Computed values

strontium molybdate(VI) (P2$_1$/c); r2SCAN (remark: without LO-TO splitting); ω$_{max}$(Γ) 928 cm-1; vs experiment: SrMoO4 (I41/a): highest zone-centre phonon 888 cm⁻¹ (spontaneous Raman)